Simulation summary

When a two-dimensional crystal of ordered InSe0.5S0.5 in Cm (2-layer stack) is calculated with PBE0@PBE, the calculated min. direct gap is 2.512 eV. When a RbAgHfTe3(010) slab in P21/m (8.3 Å thick) is calculated with HSE06@PBE, the calculated min. direct gap is 2.012 eV. When a CdHgSTe(11-20) slab in R3m (8.7 Å thick) is calculated with DFT-PBEsol, the calculated min. direct gap is 0.926 eV. When a two-dimensional crystal of ordered W0.5Mo0.5S2 in C2/m (2-layer stack) is calculated with HSE06@PBE, the calculated min. direct gap is 2.199 eV. In experiments on bulk W0.5Mo0.5S2 (alloy, P63/mmc), the smallest direct gap is 1.86 eV (300 K, A exciton transition energy, exciton binding not added). When a Hg2AsI(11-20) slab in R3m (4.5 Å thick) is calculated with DFT (LDA), the calculated min. direct gap is 2.113 eV. When beta-germanium(IV) nitride in P63/m is calculated with HSE06@PBE, the calculated min. direct gap is 3.430 eV. When ordered Sb2S1.5Se1.5 in Pmc21 is calculated with PBE0@PBE, the calculated min. direct gap is 2.046 eV. In the lab, Sb2S1.5Se1.5 (alloy, Pnma) shows a band gap of 1.33 eV (nanostructure, optical absorption). We ran HSE06@PBE on a sheet of 3R-WS2 in R3m (2 layers) and found that its calculated min. direct gap is 2.384 eV. In experiments on bulk WS2 (3R, R3m), the smallest direct gap is 2.06 eV (77 K, A exciton transition energy, exciton binding not added).